PET-OMat-S (machine-learned potential) run on As2Ga5InP4 (Cm) finished: θ_D^el = 352.4 K
PBE run on ceria (cerium(IV) oxide) (Fm-3m) finished: direction-averaged hole mass m_h (harmonic mean) = 1.362 m₀, G_VRH = 65.92 GPa, modulus of elasticity (Hill average) = 175.3 GPa, second-order elastic constant C11 = 324.4 GPa, second-order elastic constant C12 = 95.58 GPa [expt.: shear modulus = 82.7 GPa (cubic fluorite, ceramic, ultrasonic shear sound speed and XRD density), Young's modulus = 200 GPa (ceramic, 297 K), C11 = 403 GPa (fluorite, single crystal, 298 K), C12 = 105 GPa (Brillouin scattering)]